Computed values

With DFT (LDA), we obtain for TiAg (space group Pm-3m) a net spin moment of 0.35 μB/atom.
Calculations on PtNi7 (space group C2/m) with DFT (LDA) yield a net spin moment of 0.57 μB/atom.
With r2SCAN+rVV10, we obtain for Ba2FeMoSe6 (space group I4/m) (at 3 GPa) a net spin moment of 0.39 μB/atom.
Calculations on Fe7Ru (space group Im-3m) with DFT-PBEsol yield a net spin moment of 2.06 μB/atom.
Calculations on CaTi2S4 (space group Imma) with DFT (LDA) yield a net spin moment of 0.00 μB/atom.
Calculations on Mg7Ti (space group Fm-3m) with DFT-PBE yield a net spin moment of 0.20 μB/atom.
With DFT (r2SCAN), we obtain for Cr3MnSe4 (space group P2/m) (+3.6% uniaxial strain along [100]) a net spin moment of 0.10 μB/atom.
Calculations on Li2CrMnO4 (space group C2/c) with PBE+U yield a net spin moment of 0.00 μB/atom.
With DFT-PBE, we obtain for Bi2RuFeO6 (space group R3) (+2.4% biaxial strain in the (0001) plane, other dimensions held) (remark: not the ground state; doubtful) a net spin moment of 0.37 μB/atom.
Calculations on FeLa2BiO6 (space group R-3) with PBE+U yield a net spin moment of 0.50 μB/atom.
With DFT (r2SCAN), we obtain for TiV3O8 (space group P2/m) (+1% biaxial strain in the (001) plane) a net spin moment of 0.25 μB/atom.
With PBE+U, we obtain for Ni7SnO12 (space group R-3) a net spin moment of 0.40 μB/atom.
With rev-vdW-DF2, we obtain for CrVSe2Te2 (space group P-6m2) (+1.5% biaxial strain in the (0001) plane) a net spin moment of 0.48 μB/atom.
With DFT (r2SCAN), we obtain for CrFeNiCu (space group P4mm) a net spin moment of 1.01 μB/atom.
With DFT-PBE, we obtain for Al3V2As3 (space group R32) (spins ferromagnetic) a net spin moment of 0.29 μB/atom.
With DFT (r2SCAN), we obtain for ordered FeGe0.5Si0.5 (space group P2_1) (at 4.5 GPa) a net spin moment of 0.60 μB/atom. As measured, FeGe0.5Si0.5 (alloy, cubic FeSi type, P213) at ambient pressure has a saturation moment per atom of 0.1 μB (polycrystal, 5 K, spontaneous moment, SQUID magnetometry).
Calculations on a freestanding sheet of MnBr2 (+0.5% biaxial strain in its plane) with DFT-PBE yield a net spin moment of 1.67 μB/atom.
Calculations on MnFeNi2 (space group Pmmm) (-1.2% uniaxial strain along [001]) with DFT-PBE yield a net spin moment of 1.86 μB/atom.
With DFT-PBEsol, we obtain for NbCo3 (space group Pm-3m) (on the lattice of NbIr3) a net spin moment of 0.45 μB/atom. Experiment gives unstrained NbCo3 (C15, Fd-3m) a saturation moment per atom of 0.128 μB.
Calculations on CoFe (space group R-3m) with WC yield a net spin moment of 2.07 μB/atom. Experimentally, CoFe (CsCl type (B2), Pm-3m) has a saturation moment per atom of 2.35 μB (atomically ordered).
With revPBE, we obtain for MnPtCu (space group P3m1) (remark: not the ground state) a net spin moment of 1.24 μB/atom.
With DFT-PBEsol, we obtain for MnFe2CoPt2 (space group P2/m) a net spin moment of 1.96 μB/atom.
Calculations on NiO (space group R-3m) (-1% uniaxial strain along [11-20]) with DFT-PBEsol yield a net spin moment of 0.00 μB/atom.
With DFT-PBE, we obtain for distorted inverse spinel LiCuVO4 (-4.5% biaxial strain in the (010) plane) a net spin moment of 0.14 μB/atom. In experiments on unstrained LiCuVO4 (Imma), the saturation moment per atom is 0.1643 μB (single crystal, in a saturating field, along c, 1.3 K, pulsed-field magnetisation).